First-principles data

Experimentally, Cd5ZnO6 (alloy, Fm-3m) has a band gap of 1.09 eV (film, ARPES). At the DFT (r2SCAN) level, Cd5ZnO6 (P2/m) shows a calculated bandgap energy of 0.00 eV.
In the lab, Cs3Sb (Fm-3m) shows a band gap of 1.6 eV (DO3). At the DFT (PBEsol) level, cubic tricesium antimonide shows a calculated bandgap energy of 0.84 eV.
At the HSE06@PBE level, CdZn2S3 (Imm2) (-0.5% biaxial strain in the (100) plane) shows a calculated bandgap energy of 2.61 eV.
At the DFT (PBEsol) level, Bi3SbSe3Te3 (Cm) ((001)-plane biaxial strain: +1%) (remark: doubtful: the gap is so narrow that the bands may be crossed or inverted) shows a calculated bandgap energy of 0.06 eV.
According to HSEsol, Ti2WHfO8 (Cmm2) has a calculated bandgap energy of 0.00 eV.
According to RPBE, InCo6ScN2 (P4/mmm) ((001)-plane biaxial strain: -3%) has a calculated bandgap energy of 0.00 eV.
According to rSCAN, a free-standing 2D crystal of zirconium(IV) telluride (in-plane strain: -1.5%, biaxial) has a calculated bandgap energy of 0.00 eV.
At the DFT (LDA) level, SnZnO2 (P4mm) (at a pressure of 1 GPa) shows a calculated bandgap energy of 1.12 eV.
According to r2SCAN+D3(BJ), ordered AlP0.5As0.5 (R3m) ((0001)-plane biaxial strain: +2%) has a calculated bandgap energy of 1.73 eV.
At the rSCAN level, InGaBN3 (Cmcm) shows a calculated bandgap energy of 1.02 eV.
According to HSE06@PBE, AuSbO2 (P3m1) has a calculated bandgap energy of 2.32 eV.
According to HSE06@PBE, caesium aluminate (Fd-3m) has a calculated bandgap energy of 5.96 eV.
At the LDA (VWN) level, germanium antimonide (F-43m) shows a calculated bandgap energy of 0.00 eV.
At the HSE06@PBE level, HfZrSe4 (Pmmn) shows a calculated bandgap energy of 1.14 eV.
According to DFT (PBE), ordered Hf0.25Ti0.75Si (Pm) ((001)-plane biaxial strain: -3%) has a calculated bandgap energy of 0.00 eV.
According to PBE+D3(BJ), Ga4In4P5As3 (Cm) has a calculated bandgap energy of 0.53 eV.
At the DFT (PBEsol) level, Cd4MgSe2Te3 (I-4m2) (+1.5% strain applied along the [110] axis) shows a calculated bandgap energy of 0.69 eV.
In experiments on unstrained BiCuSeCl2 (Pnma), the band gap is 1.33 eV (powder, 300 K, diffuse reflectance). At the rev-vdW-DF2 level, BiCuSeCl2 (Cmcm) ((001)-plane biaxial strain: +0.8%) shows a calculated bandgap energy of 0.72 eV.
At the DFT (PBE) level, TiZrSr2O6 (P4/mmm) shows a calculated bandgap energy of 1.82 eV.
At the r2SCAN0 level, HfZrSiO6 (P2) shows a calculated bandgap energy of 7.24 eV.
Experimentally, unstrained TaFeSb (F-43m) has a band gap of 0.53 eV (room-temperature FTIR reflectance). According to DFT (LDA), half-Heusler TaFeSb (F-43m) (-1.5% uniaxial strain along [110]) has a calculated bandgap energy of 0.77 eV.
At the revTPSS level, ZnPbAl (P4mm) shows a calculated bandgap energy of 0.00 eV.
At the DFT (PBEsol) level, ordered Sc0.75Al0.25N (Cmmm) shows a calculated bandgap energy of 0.17 eV.
At the HSE06@PBE level, RbSb2 (C2/m) shows a calculated bandgap energy of 0.79 eV.
At the rev-vdW-DF2 level, CrTaS2Se2 (P3m1) (+1.5% biaxial strain in the (0001) plane) shows a calculated bandgap energy of 0.00 eV.
Measurements on unstrained GaPO4 (P3121) find a band gap of 7.1 eV. According to DFT (PBE), alpha-gallium(III) phosphate ((0001)-plane biaxial strain: +1%) has a calculated bandgap energy of 4.36 eV.
According to DFT (LDA), Sn2Mn3V3 (Pm) (-2% strain applied along the [010] axis) has a calculated bandgap energy of 0.00 eV.
At the PBE+D2 level, rhombohedral KNbO3 (R3m) shows a calculated bandgap energy of 2.47 eV.
According to hybrid DFT (HSE06), Sc2Ge2S5 (P-3m1) has a calculated bandgap energy of 1.36 eV.
When BaTiO3 (P4mm) is measured, the band gap is 3.3 eV (n-type). At the GW (G₀W₀@LDA) level, rhombohedral barium metatitanate (R3m) shows a calculated bandgap energy of 4.34 eV.
At the DFT (PBEsol) level, Al5ZnCu3Mn3 (P4mm) (-1.6% strain applied along the [100] axis) shows a calculated bandgap energy of 0.00 eV.
At the PBE0@PBE level, Hf2ZrBa3O9 (P4/mmm) (keeping the Pb3ZrHf2O9 lattice) shows a calculated bandgap energy of 6.02 eV.